When hexagonal W4TaZr [P63mc] is calculated with vdW-DF-cx, the V/N is 17.6 Å³ per atom. When orthorhombic AgZnSr8 [Cmmm] is calculated with DFT-r2SCAN, the V/N is 44.8 Å³ per atom. We ran DFT-HSE06 on orthorhombic InSc2Y3N6 [Cmmm] and found that its V/N is 13.2 Å³ per atom. When monoclinic Ba2GeNAs [P21/m] is calculated with DFT-PBEsol, the V/N is 25.9 Å³ per atom. When MgCdSTe [P4/mmm] is calculated with DFT-r2SCAN, the V/N is 23.6 Å³ per atom. When tetragonal GaZn2Au [P4/mmm] is calculated with PET-MAD-S 1.6 (machine-learned potential), the V/N is 16.0 Å³ per atom. When monoclinic PtVSe3Te [Pm] is calculated with rVV10, the V/N is 23.0 Å³ per atom. We ran r2SCAN+D3(BJ) on monoclinic RhBiBr6 [C2] and found that its V/N is 31.1 Å³ per atom. We ran PET-OMat-S (machine-learned potential) on monoclinic Zn2Si2P3Sb [C2] and found that its V/N is 21.3 Å³ per atom. We ran BLYP on tetragonal Zn3Ca2Sr [P4/mmm] and found that its V/N is 26.8 Å³ per atom. In the lab, Ca2NH (Fd-3m) shows a volume of 16.28 Å³/atom (293 K, diffraction). When cubic dicalcium nitride hydride [Fd-3m] is calculated with DFT-HSE06, the V/N is 16.0 Å³ per atom. We ran HSEsol on hexagonal NaBC [P-6m2] and found that its V/N is 9.3 Å³ per atom. We ran DFT-r2SCAN on rhombohedral VAg3S3Se [R3m] and found that its V/N is 27.2 Å³ per atom. We ran BEEF-vdW on monoclinic Rh3PdCa2Ge2P2 [C2] and found that its V/N is 17.5 Å³ per atom. We ran PET-OMat-S (machine-learned potential) on BaPt3 [R-3m] and found that its V/N is 25.3 Å³ per atom. When tetragonal Ga5Sc4Ca [P4/mmm] is calculated with PET-OMAD-S (machine-learned potential), the V/N is 19.1 Å³ per atom. When orthorhombic CoIr2W [Ama2] is calculated with MACE-MPA-0 (machine-learned potential), the V/N is 13.8 Å³ per atom. When monoclinic RhSc2GeSi [C2/m] is calculated with DFT-r2SCAN, the V/N is 17.4 Å³ per atom. When rhombohedral Ga8ZnNi6 [R-3] is calculated with DFT-r2SCAN, the V/N is 13.6 Å³ per atom. We ran DFT-HSE06 on SrSbAsO6 [P312] and found that its V/N is 13.5 Å³ per atom. When monoclinic Ni2CuAgRu2 [Pm] is calculated with DFT-PBEsol, the V/N is 12.8 Å³ per atom. When eta-Ta2N3 is calculated with DFT-PBEsol, the V/N is 9.8 Å³ per atom. When tetragonal Sn2Si5C [I-4] is calculated with GFN1-xTB (tight binding), the V/N is 20.2 Å³ per atom. We ran DFT-PBEsol on tetragonal Sn2Si3C2Ge3 [I-4m2] and found that its V/N is 18.6 Å³ per atom. When Sn3GeO6 [R3] is calculated with rev-vdW-DF2, the V/N is 16.5 Å³ per atom. When cubic WV3 [Fm-3m] is calculated with DFT-PBEsol, the V/N is 13.6 Å³ per atom. We ran r2SCAN+rVV10 on orthorhombic CoTiP [Pnma] and found that its V/N is 11.9 Å³ per atom. We ran PET-OMat-S (machine-learned potential) on monoclinic MoTa5 [C2/m] and found that its V/N is 17.8 Å³ per atom. When orthorhombic Sc2AsPO8 [Amm2] is calculated with GAM, the V/N is 12.8 Å³ per atom. We ran DFT-PBEsol on HfNbTi2C4 [Cm] and found that its V/N is 10.8 Å³ per atom. We ran MACE-MPA-0 (machine-learned potential) on tetragonal NiRu4Y5 [P4/mmm] and found that its V/N is 19.9 Å³ per atom. We ran DFT-r2SCAN on orthorhombic BiLa2SbO4Te2 [Amm2] and found that its V/N is 20.8 Å³ per atom.